Simulation summary

Calculations on Ti (titanium) (space group Fm3̄m) with DFT (LDA) yield a D(E) averaged from about 0.2 eV below to about 0.2 eV above EF of 1.651 states/eV per atom, an average electron speed at the Fermi level of 3.638 10⁵ m/s, a Drude plasma energy ħω_p averaged over directions of 6.110 eV and an orientation-averaged ρλ product of 5.147 10⁻¹⁶ Ω m². Experiment gives Ti (P63/mmc) a plasma energy of 2.52 eV (Drude fit by eye to infrared optical constants).

With DFT-PBE, we obtain for Al1 Co1 Hf1 Rh1 (space group P4mm) (at the lattice parameters of TiRhCoAl) a D(E) averaged from about 0.2 eV below to about 0.2 eV above EF of 0.552 states/eV per atom and an average electron speed at the Fermi level of 3.372 10⁵ m/s.

With DFT-r2SCAN, we obtain for Ag1 Nb3 (space group Pm3̄m) a D(E) averaged from about 0.2 eV below to about 0.2 eV above EF of 1.276 states/eV per atom, an average electron speed at the Fermi level of 3.807 10⁵ m/s, a Drude plasma energy ħω_p averaged over directions of 6.189 eV and an orientation-averaged ρλ product of 6.095 10⁻¹⁶ Ω m².

Calculations on Hf₂Si (dihafnium silicide) (space group I4/mcm) with WC yield a D(E) averaged from about 0.2 eV below to about 0.2 eV above EF of 0.409 states/eV per atom.